Computed values

Ti2FeB6 (P6/mmm) / DFT (r2SCAN) / bulk modulus: 252 GPa
manganese(II) orthogermanate (Mn2GeO4) (Pnma) / r2SCAN+U / shear modulus of elasticity: 47 GPa / E: 124 GPa
Na2ZnSnO4 (I-42m) / hybrid DFT (HSE06) / calculated bandgap: 3.25 eV
HfMoFeCo3Al2 (Pmm2) / DFT (PBEsol) / formation enthalpy: -0.38 eV/atom
BiAl2Se5 (R-3m) / r2SCAN+rVV10 / average volume per atom: 26.5 Å³ per atom
BiSc3F6 (Cmcm) / r2SCAN+rVV10 (remark: the magnetic order is undecided) / net spin moment: 0.00 μ_B/atom
LiScBeP2 (P3m1) / DFT (r2SCAN) / bulk modulus: 88 GPa
magnesium metagermanate (MgGeO3) (Cc) / DFT (r2SCAN) / formation enthalpy: -2.26 eV/atom; vs lab value: MgGeO3 (phase not stated): formation enthalpy -1208.3 kJ/mol (298 K)
V2CoC2 (I4/mmm), double counting: fixed, bands: pbesol, kelvin: 600 / PBEsol+DMFT at 600 K with a fixed double counting / spectral weight on magnetic ions normalised to the total at the poorer edge of the DMFT energy gap, assigned 0 if there is no gap or a broad band sets it: 0.00 %
YTa3N6 (R3) / DFT (r2SCAN) / net spin moment: 0.00 μ_B/atom
Li3Mg2Hf2O6N (C2/m) / DFT (r2SCAN) / bulk modulus: 128 GPa
InGaO2 (Amm2) / r2SCAN+rVV10 / average volume per atom: 14.5 Å³ per atom
Cs6MgGe6Si2 (Fmm2), temperature: 300, carriers: electrons, doping: 19 / DFT (r2SCAN) / electron drift mobility along the second-best axis at T = 300 K from AMSET: 22 cm² V⁻¹ s⁻¹ / POP share of the total electron scattering rate at 300 K (pure crystal): 98 % / electron POP scattering rate at 300 K (undoped crystal): 137.8 per ps / AMSET-calculated mobility at 300 K for an electron concentration of 10¹⁹ cm⁻³: 68 cm² V⁻¹ s⁻¹ / electrical conductivity σ calculated with AMSET for 10¹⁹ cm⁻³ electron doping at 300 K: 109 S/cm / (S²σ)_max along the best-performing axis (n-type, T = 300 K, AMSET): 8.0 μW/(cm K²)
Nb2Fe3Ru (P6_3/mmc) / DFT (r2SCAN) / average volume per atom: 14.1 Å³ per atom
Ni5Cm4Hf5Ge4As2F10 (R3m) / hybrid DFT (HSE06) / calculated bandgap: 0.08 eV
C40 VSi2 (P6222), no spin / DFT (r2SCAN) / average volume per atom: 12.5 Å³ per atom; vs lab value: VSi2 (P6422): volume 12.82 Å³/atom (diffraction)